Calculated properties

[HSE06] TlAlSe2 (I4/mcm): calculated band gap = 1.07 eV
[r2SCAN+rVV10] LiPaO3 (Immm), (011) surface: γ_surf = 0.62 J/m2
[r2SCAN] Cu₂PbSiS₄ (P3₁21): E_f = -0.58 eV atom⁻¹
[r2SCAN] HfO2: monoclinic HfO2 with 1 Al and 1 N added, and 1 Hf and 2 O removed, in charge state −2, structure 0b7e28: energy relative to the starting structure = -0.30 eV
[TASK] MgF2 (P-31m): calculated band gap = 10.97 eV; vs measured: MgF2 (P42/mnm): band gap = 12.4 eV (reflectance)
[r2SCAN] Al₇CuTh₄ (R-3m): magnetic moment = 0.00 Bohr magnetons per atom
[r2SCAN] Pt₄PdMg₄ (I4/mmm): mean atomic volume = 15.4 Å³/atom
[HSE06+D3] PdP₂ (C2/c): magnetic moment = 0.00 Bohr magnetons per atom
[HSE06] Al₃ScSiC₄ (P3m1): calculated band gap = 1.45 eV
[r2SCAN+rVV10] LiRaPt2Al2 (P63/mmc): mean atomic volume = 21.2 Å³/atom
[r2SCAN+rVV10] Na2Sn2S3 (C2/c): mean atomic volume = 25.4 Å³/atom
[r2SCAN] Zn-doped (10^20.7 cm⁻³) CuGaSe₂ alloyed with 20% CuGaS₂ and grown at 950 °C with an anion share of 1 and a Cu share of 1: EA − EV = 0.0497 eV